Computed values

Calculations on Ta2Nb3C2N3 (Amm2) (+3.6% biaxial strain in the (001) plane, other dimensions held) with DFT-PBEsol yield a near-Fermi-level density of states (DOS, window half-width ≈ 0.2 eV) of 0.535 states/eV per atom, a total energy per atom referenced to zero strain of 66.34 meV atom⁻¹ and an average in-plane stress (tensile positive) of 25.18 GPa. With r²SCAN+rVV10, we obtain for orthorhombic TiMo (Cmmm, No. 65) a near-Fermi-level density of states (DOS, window half-width ≈ 0.2 eV) of 1.122 states/eV per atom and a ⟨vF⟩ of 4.599 10⁵ m/s. Calculations on orthorhombic HfNiGeSi (Pmn21, No. 31) (+2.4% isotropic strain within the (010) plane) with AM05 yield a near-Fermi-level density of states (DOS, window half-width ≈ 0.2 eV) of 0.364 states/eV per atom. Calculations on TiCu (P4/nmm) with DFT (LDA) yield a near-Fermi-level density of states (DOS, window half-width ≈ 0.2 eV) of 0.585 states/eV per atom and a ⟨vF⟩ of 3.961 10⁵ m/s. With DFT (LDA), we obtain for cubic BaTaO3 (Pm-3m, No. 221) (-1% isotropic strain within the (111) plane) a near-Fermi-level density of states (DOS, window half-width ≈ 0.2 eV) of 0.216 states/eV per atom, a total energy per atom referenced to zero strain of 2.767 meV atom⁻¹ and an average in-plane stress (tensile positive) of -3.154 GPa. With DFT-PBE, we obtain for B11 TiAg (+0.75% isotropic strain within the (001) plane) a near-Fermi-level density of states (DOS, window half-width ≈ 0.2 eV) of 0.464 states/eV per atom, a total energy per atom referenced to zero strain of 0.685 meV atom⁻¹ and an average in-plane stress (tensile positive) of 1.031 GPa. With DFT-r2SCAN, we obtain for Ni6CuAl (P4/mmm) a near-Fermi-level density of states (DOS, window half-width ≈ 0.2 eV) of 0.765 states/eV per atom, an electron spin polarization in an energy window around EF of -52.51 % and a largest atomic spin magnetic moment of 0.570 μB. Calculations on orthorhombic La2ScNb (Pmm2, No. 25) with DFT (LDA) yield a near-Fermi-level density of states (DOS, window half-width ≈ 0.2 eV) of 1.320 states/eV per atom and a ⟨vF⟩ of 2.550 10⁵ m/s. With DFT-r2SCAN, we obtain for rhombohedral Ta2Nb2MoC5 (R-3m, No. 166) (+2% isotropic strain within the (0001) plane) a near-Fermi-level density of states (DOS, window half-width ≈ 0.2 eV) of 0.415 states/eV per atom. Calculations on L12 Pt3In (Pm-3m) with DFT-PBE yield a near-Fermi-level density of states (DOS, window half-width ≈ 0.2 eV) of 0.782 states/eV per atom and a ⟨vF⟩ of 3.788 10⁵ m/s. Calculations on orthorhombic NbMo (Cmmm, No. 65) (-2% isotropic strain within the (001) plane) with SCAN yield a near-Fermi-level density of states (DOS, window half-width ≈ 0.2 eV) of 0.583 states/eV per atom, a ⟨vF⟩ of 8.049 10⁵ m/s, a total energy per atom referenced to zero strain of 12.47 meV atom⁻¹ and an average in-plane stress (tensile positive) of -6.523 GPa. With DFT-PBE, we obtain for Ru2Co2CuAl3 (P2/m) a near-Fermi-level density of states (DOS, window half-width ≈ 0.2 eV) of 0.958 states/eV per atom. With DFT (LDA), we obtain for trigonal Ge2Pb3C3Sn2 (P3m1, No. 156) a near-Fermi-level density of states (DOS, window half-width ≈ 0.2 eV) of 0.459 states/eV per atom. In experiments on TiC (Fm-3m), the shear modulus is 186 GPa (single crystal, 298 K), the Young's modulus is 462 GPa (5% porosity), the C12 is 113 GPa and the C44 is 178 GPa (halite, single crystal). Calculations on rock-salt titanium(IV) carbide (Fm-3m, No. 225) with DFT-PBE yield a near-Fermi-level density of states (DOS, window half-width ≈ 0.2 eV) of 0.150 states/eV per atom, a ⟨vF⟩ of 5.684 10⁵ m/s, a G_VRH of 183.1 GPa, a Hill Young's modulus EH of 442.2 GPa, an elastic stiffness constant C12 of 119.0 GPa and an elastic stiffness constant C44 of 172.6 GPa. Calculations on a sheet of VZrSe4 (+1.2% in-plane biaxial strain) with DFT-PBEsol yield a near-Fermi-level density of states (DOS, window half-width ≈ 0.2 eV) of 0.579 states/eV per atom, an electron spin polarization in an energy window around EF of 85.22 % and a largest atomic spin magnetic moment of 1.149 μB. With vdW-DF2, we obtain for TiMoCN (P3m1) (on the lattice of ZrMoCN) a near-Fermi-level density of states (DOS, window half-width ≈ 0.2 eV) of 0.573 states/eV per atom and a ⟨vF⟩ of 2.556 10⁵ m/s. With DFT-r2SCAN, we obtain for orthorhombic CoCuSi2 (Pmn21, No. 31) a near-Fermi-level density of states (DOS, window half-width ≈ 0.2 eV) of 0.372 states/eV per atom. With PBE+D3(BJ), we obtain for tetragonal LuIn2Ga (P4/mmm, No. 123) a near-Fermi-level density of states (DOS, window half-width ≈ 0.2 eV) of 0.406 states/eV per atom and a ⟨vF⟩ of 7.280 10⁵ m/s. With WC, we obtain for monoclinic TaW3Mo2 (Cm, No. 8) (uniaxially strained by -3% along [010]) a near-Fermi-level density of states (DOS, window half-width ≈ 0.2 eV) of 0.419 states/eV per atom. Calculations on rhombohedral Ti5C2N3 (R-3m, No. 166) (-1% isotropic strain within the (0001) plane) with DFT-PBEsol yield a near-Fermi-level density of states (DOS, window half-width ≈ 0.2 eV) of 0.316 states/eV per atom, a total energy per atom referenced to zero strain of 3.786 meV atom⁻¹ and an average in-plane stress (tensile positive) of -6.292 GPa. Calculations on trigonal WZrSe2Te2 (P3m1, No. 156) with DFT-PBEsol yield a near-Fermi-level density of states (DOS, window half-width ≈ 0.2 eV) of 0.351 states/eV per atom. Calculations on tetragonal NaAgB2Te4 (I422, No. 97) with PBE+D3(BJ) yield a near-Fermi-level density of states (DOS, window half-width ≈ 0.2 eV) of 0.087 states/eV per atom. Calculations on cubic MnSe (manganese monoselenide) (Fm-3m, No. 225) (in the unit cell of MnS) with LDA (VWN) yield a near-Fermi-level density of states (DOS, window half-width ≈ 0.2 eV) of 0.743 states/eV per atom, a ⟨vF⟩ of 5.387 10⁵ m/s, an electron spin polarization in an energy window around EF of -34.35 % and a largest atomic spin magnetic moment of 3.604 μB. Calculations on dhcp palladium (initialized in the P63/mmc phase) with DFT-PBEsol yield a near-Fermi-level density of states (DOS, window half-width ≈ 0.2 eV) of 2.142 states/eV per atom, a ⟨vF⟩ of 2.377 10⁵ m/s and a structural energy difference ΔE relative to the fcc phase of 12.91 meV atom⁻¹.